First-principles data

compound & space group & system & lab value & functional & result \\
\hline
MnPdF4 & Cmmm & - & - & GGA-PBEsol & largest spin moment on one atom 4.190 μB \\
Cs6CoZnCl10 & I-42m, no. 121 & at 1.5 GPa & - & GGA-PBEsol & lattice constant a 8.830 Å; lattice constant c 14.02 Å; density 3.877 g/cm³; mean distance to the nearest neighbour 2.728 Å; shortest distance from Cs to its first shell of neighbours 3.291 Å; longest distance from Cs to its first shell of neighbours 3.626 Å \\
KSrCl3 & P4/mbm & - & - & GGA-PBE & mean electron effective mass 0.46 m_e \\
LiMnO2 & P-1, no. 2 & - & LiMnO2 (Pmmn): ordered moment 3.69 μB (for Mn, 11 K, neutron powder diffraction) & GGA-PBE & largest spin moment on one atom 3.477 μB \\